3R-WS2 (R3m), +1% biaxial strain in the (10-10) plane | optB88-vdW | theoretical energy band gap: 1.1 eV; vs expt.: unstrained WS2 (3R, R3m): optical gap = 2.07 eV
lithium niobate-type TiFeO3, +1.5% biaxial strain in the (0001) plane | DFT (PBEsol) | mean atomic volume: 10 Å³/atom; vs expt.: unstrained TiFeO3 (R-3): volume = 10.53 Å³/atom (diffraction)
ScB3N4 (Pmm2) | DFT-LDA (remark: doubtful: it includes the strain energy of another functional's geometry) | enthalpy of formation: -0.7 eV/atom
γ-CuI, at 4 GPa | DFT (PBE) (remark: without LO-TO splitting) | highest-frequency Γ mode without LO–TO splitting: 155 cm^-1; vs expt.: CuI (F-43m) at ambient pressure: highest zone-centre phonon = 126 cm⁻¹ (300 K, inelastic neutron scattering)